DFT results

With HSE06, we obtain for LaAg2O4 (I4_1/a, No. 88) (on the lattice of LaCu2O4) a theoretical bandgap energy of 0.00 eV. With HSE06, we obtain for Cr3Te2Se2 (C2/m) (spins alternating (010) planes) a theoretical bandgap energy of 0.00 eV. With HISS, we obtain for Zr6CrSb2 (P-62m, No. 189) a theoretical bandgap energy of 0.00 eV. With vdW-DF-C09, we obtain for Sr2Ni2SnSi3 (Cm, No. 8) (-1.5% uniaxial strain along [100]) a theoretical bandgap energy of 0.00 eV. Calculations on As4Se2S3 (C2/c, No. 15) (-3.6% uniaxial strain along [100]) with PBEsol+D3 yield a theoretical bandgap energy of 0.50 eV. Calculations on C10H16N2O2 (P-1, No. 2) (at 1 GPa) with rVV10 (remark: doubtful: the cell isn't fully relaxed) yield a theoretical bandgap energy of 2.98 eV. Calculations on Nb2TiCrN4 (Imma, No. 74) with r2SCAN yield a theoretical bandgap energy of 0.00 eV. With r2SCAN, we obtain for In3GaP2Sb2 (Pm, No. 6) (on the lattice of In3GaAs2Sb2) a theoretical bandgap energy of 0.00 eV. With PBEsol+SOC, we obtain for CsCl-type CoFe (+1.6% uniaxial strain along [001], other dimensions held) a theoretical bandgap energy of 0.00 eV. Experimentally, unstrained CoFe (phase not stated) has a band gap of 0 eV (metallic, no gap). With PBEsol, we obtain for Mg2Au5P2 (P4/mmm, No. 123) a theoretical bandgap energy of 0.00 eV. Calculations on Mg2Ni3Si Laves phase (-3% uniaxial strain along [0001]) with TM yield a theoretical bandgap energy of 0.00 eV. With r2SCAN+rVV10, we obtain for Ti4CoAg3 (P4/mmm, No. 123) a theoretical bandgap energy of 0.00 eV. Calculations on Mg3Nb6O11 (P-3m1) (+1.5% biaxial strain in the (10-10) plane) with SCAN yield a theoretical bandgap energy of 0.39 eV. With r2SCAN+D3(BJ), we obtain for SbS3 (P-1, No. 2) (on the lattice of VS3) a theoretical bandgap energy of 0.00 eV. With r2SCAN+rVV10, we obtain for CoGe (cobalt monogermanide) (P6_3/mmc, No. 194) (started as P63/mmc) a theoretical bandgap energy of 0.00 eV. As measured, CoGe (P213) has a band gap of 0 eV (metallic, no gap). With B3LYP, we obtain for chalcopyrite copper aluminum telluride a theoretical bandgap energy of 2.51 eV. As measured, it has a band gap of 2.06 eV.